DFT results

HSE06 hybrid DFT run on AgInSiTe₄ in I-4 finished: theoretical bandgap energy = 2.1 eV
HSE06 hybrid DFT run on AuCs₂F₆K in P4/mmm finished: theoretical bandgap energy = 2.3 eV
r²SCAN+U+rVV10 run on Cl₆MnNb in P2/m finished: theoretical bandgap energy = 0.4 eV
DFT (PBE) run on Bi2O(SO4)2 in C2, no spin finished: theoretical bandgap energy = 3.7 eV
r2SCAN meta-GGA run on CsFO₅Ru₂ in Imma finished: theoretical bandgap energy = 0.0 eV
DFT (PBE) run on U3SnO in Pm-3m finished: theoretical bandgap energy = 0.0 eV
HSE06 with spin-orbit coupling run on perovskite lanthanum tungsten nitride finished: theoretical bandgap energy = 2.0 eV; vs experiment: band gap 1.2 eV (powder)
r2SCAN meta-GGA run on AlCrCuSi in P4/nmm finished: theoretical bandgap energy = 0.3 eV